DFT results

La2Zr2O7 (space group C2/m) by TM -> E_f -3.43 eV/atom; vs measured: La2Zr2O7 (Fd-3m): formation enthalpy -4102 kJ/mol (powder, 298 K, high-temperature oxide melt drop solution calorimetry)
In2Al4As3PSb2 (space group C2) by HSE06 -> E_f -0.42 eV/atom
Li2TlCl3 (space group Immm) by r2SCAN+SOC -> E_f -1.73 eV/atom
Hf3Sc2N4 (space group No. 164) by optB88-vdW -> E_f -1.92 eV/atom
CaZr2Ag2 (space group I4/mmm) by PET-OMAD-S (machine-learned potential) -> E_f 0.06 eV/atom
GaAlAu2S4 (space group No. 82) by WC -> E_f -0.48 eV/atom
Os2TiSi (space group No. 225) by RPA@r2SCAN -> E_f -0.61 eV/atom
GaPtLaAl2 (space group No. 107) by r²SCAN -> E_f -0.99 eV/atom
In2Ga2Te5Se (space group No. 8) by rVV10 -> E_f -0.28 eV/atom
Sc3CuAs2Te2 (space group No. 115) by SevenNet-l3i5 (machine-learned potential) -> E_f -0.73 eV/atom
Cu2TeI2Br4 (space group No. 2) by r2SCAN+rVV10 -> E_f -0.51 eV/atom
TlKCl4 (space group No. 88) by PBEsol -> E_f -1.19 eV/atom